RbTl2Zn2F7 [I4/mmm]; DFT (r2SCAN); computed energy band gap 4.42 eV
ordered Ba$_{0.375}$Sr$_{0.625}$TiO$_{3}$ [No. 123]; hybrid DFT (HSE06); computed energy band gap 3.29 eV
La$_{2}$Rh$_{5}$InSi$_{2}$ [No. 127]; DFT (r2SCAN); computed energy band gap 0.00 eV
GeTa$_{3}$(PO$_{4}$)$_{6}$ [No. 146]; DFT (r2SCAN); computed energy band gap 0.18 eV
CaMg$_{30}$TiO$_{32}$ [No. 123]; r2SCAN+U; computed energy band gap 1.21 eV
Ba$_{2}$Hf$_{7}$O$_{16}$ [No. 148]; GW (G₀W₀@r2SCAN); computed energy band gap 6.11 eV
GaMo4Te4S4 [F-43m]; hybrid DFT (HSE06); computed energy band gap 0.86 eV
Cs$_{2}$Tl$_{2}$MgBr$_{6}$ [No. 12]; r2SCAN+rVV10; computed energy band gap 3.49 eV
LaCeAl2O6 [P4/mmm]; hybrid DFT (HSE06); computed energy band gap 3.32 eV
ordered CuGa$_{0.5}$Al$_{0.5}$O$_{2}$ [No. 164]; hybrid DFT (HSE06); computed energy band gap 2.89 eV [measured: CuGa0.5Al0.5O2 (alloy, R-3m): band gap = 2.84 eV (optical absorption)]
orthorhombic Ba₂InSe₅Yb [Cmc2₁, #36]; hybrid DFT (HSE06); computed energy band gap 1.46 eV
LaCe$_{3}$Se$_{4}$ [No. 65]; hybrid DFT (HSE06); computed energy band gap 0.00 eV
La$_{2}$Rh$_{3}$CuSi$_{4}$ [No. 115]; hybrid DFT (HSE06); computed energy band gap 0.00 eV
La$_{2}$RuAl [No. 8]; DFT (r2SCAN); computed energy band gap 0.00 eV
IrPt$_{8}$ [No. 139]; DFT (r2SCAN); computed energy band gap 0.00 eV
trigonal BiCaF₆Na [P3, #143]; hybrid DFT (HSE06); computed energy band gap 6.51 eV